Calculated properties

formula & space group & system & lab value & method & remark & result \\
\hline
3R-indium monoselenide & - & under biaxial strain of +1.2% in the (0001) plane & unstrained InSe (rhombohedral, R3m): smallest direct gap 1.35 eV & HSE06+D3(BJ) & - & calculated smallest valence-to-conduction band gap at the same k-point 0.906 eV \\
Sn1 Zr2 & I4/mmm & - & - & DFT-PBEsol & - & formation energy per atom -0.5 eV/atom \\
Cu2 Sr1 Te2 & I4/mmm & +1.2% axial strain in the [100] direction & - & BLYP & - & lowest ω$_{opt}$(Γ) (< 0 if imaginary) -26.57 cm-1 \\
CaCrO$_4$ (calcium chromate) & I4$_1$/amd & - & - & PET-OMAD-S (machine-learned potential) & without LO-TO splitting & highest-frequency Γ mode without LO–TO splitting 924 cm-1 \\
Ru2 Ti3 W1 & P4/mmm & - & - & DFT-PBEsol & - & C$_{33}$ 363.8 GPa; C$_{44}$ 92.89 GPa; direction-averaged ω$_p$ 5.799 eV; in-plane Drude plasma frequency 6.141 eV; intraband plasma energy for polarisation parallel to the c axis 5.047 eV; ρ$_{0λ}$ averaged over transport directions 8.859 10⁻¹⁶ Ω m² \\
Hf3AgGa2 & P4/mmm & - & - & DFT-r2SCAN & - & lowest ω$_{opt}$(Γ) (< 0 if imaginary) 65.65 cm-1 \\
P1 S1 Zr1 & P4/nmm & - & - & DFT-r2SCAN & - & a 3.609 Å; length of lattice vector c 7.842 Å; density 5.014 g/cm³; average nearest-neighbour interatomic distance 2.656 Å \\
stannite CZGS & - & - & - & DFT-HSE06 & without LO-TO splitting & highest-frequency Γ mode without LO–TO splitting 387 cm-1 \\
Bi2 Ca1 S4 & R$\bar{3}$m & - & - & PBEsol+D3 & - & electron band mass 0.23 m0 \\
Br4 Cl2 K2 Ti1 & I4/mmm & - & - & DFT-PBEsol & - & atomic volume 29 Å³/atom \\
Ge1 Nb1 Ru1 & P$\bar{6}$m2 & - & - & SCAN & - & atomic volume 15 Å³/atom \\
ZnS & P3m1 & +5.4% shear strain between [0001] and [1-100] & unstrained ZnS (F-43m): highest zone-centre phonon 277 cm⁻¹ (Raman scattering at room temperature) & DFT-r2SCAN & without LO-TO splitting & highest-frequency Γ mode without LO–TO splitting 341 cm-1 \\
Ge1 Mg1 O8 P2 & C2/m & +1% axial strain in the [001] direction & - & DFT-PBEsol & - & atomic volume 11 Å³/atom \\
Ca1 Mn2 P2 & P$\bar{3}$m1 & +1.5% axial strain in the [0001] direction & - & HISS & - & net spin moment 2.0 μB/atom \\
TiSe$_2$ (titanium diselenide) & Fd$\bar{3}$m & - & - & CHGNet 0.3.0 (machine-learned potential) & - & lowest ω$_{opt}$(Γ) (< 0 if imaginary) 27.62 cm-1 \\
Pt6 Ta1 V1 & Cmmm & under biaxial strain of +2.4% in the (001) plane & - & HSE12s & - & net spin moment 0.2 μB/atom \\
BaCd3Se4 & P63/mmc & - & - & DFT-HSE06 & - & calculated band gap 1.4 eV \\
Hf1 Ti1 & Pmma & - & - & DFT-r2SCAN & doubtful: it relaxed to a cell whose proportions differ from the given one's by over 8% & atomic volume 20 Å³/atom \\
Co5Li & P4/mmm & - & - & DFT-PBEsol & - & formation energy per atom 0.1 eV/atom \\
Mn2 O4 V1 & C2/m & - & - & PBEsol+U & not the ground state & net spin moment 1.6 μB/atom \\
B1 In1 Li2 S4 & I$\bar{4}$ & - & - & DFT-r2SCAN & - & electron band mass 0.44 m0 \\
Al1 Ga1 Na2 S4 & I$\bar{4}$ & - & - & DFT-PBEsol & - & ε(0) 8 \\
As2 Cd1 Pb1 & P$\bar{4}$m2 & - & - & DFT-PBEsol & - & calculated band gap 0.0 eV \\
BeZn2Te3 & P3m1 & - & - & DFT-r2SCAN & - & formation energy per atom -0.5 eV/atom \\
Mg1 O3 Zn2 & I4/mmm & - & - & rigid-ion Morse (force field) & - & atomic volume 9 Å³/atom \\
Br1 Ca1 I2 K1 & Cmcm & - & - & vdW-DF-C09 & - & hole conductivity effective mass (directional harmonic mean) 0.956 m0; highest Γ-point phonon frequency of the simulation cell 211.3 cm-1; enthalpy of mixing ΔH$_{mix}$ from the Cmcm end members KCaBr$_3$ and KCaI$_3$ -3.182 meV/atom \\
Cu2 S1 Sc2 Se1 Te2 & C2 & - & - & HISS & - & calculated band gap 0.7 eV \\
Al7 Pt1 & P$\bar{1}$ & - & - & EAM (force field) & - & polycrystalline shear modulus in the Voigt-Reuss-Hill approximation 42.75 GPa; VRH Young's modulus 112.4 GPa; ν$_{VRH}$ 0.315; longitudinal wave speed c$_L$ in a polycrystal 5.586 km/s; v$_t$ (polycrystal) 2.902 km/s; elastic Debye temperature θ$_D$ 386.2 K \\
Ir1 Mo2 Rh1 & Cmmm & - & - & DFT-r2SCAN & - & formation energy per atom -0.3 eV/atom \\
Al4 Ni1 Rh1 Ru2 & Pmm2 & -1% axial strain in the [100] direction & - & vdW-DF2 & - & calculated band gap 0.0 eV \\
Fe3 Ni2 & C2/m & - & - & OFR2 & doubtful: it includes the strain energy of another functional's geometry & formation energy per atom 0.0 eV/atom \\
Au1 Ba2 La1 O6 & Fm$\bar{3}$m & - & - & PET-MAD-S 1.6+D3(BJ) (machine-learned potential) & - & atomic volume 16 Å³/atom \\